KRhF6 (R-3): theory against experiment

Lattice constant a. Calculations give 7.41 Å with DFT (r2SCAN). Measurements give 7.406 Å (single crystal, 158 K, single-crystal XRD) and 7.46 Å (powder XRD).

Lattice constant c. Calculations give 7.229 Å with DFT (r2SCAN). Measurements give 7.271 Å (single crystal, 158 K, single-crystal XRD) and 7.36 Å (powder XRD).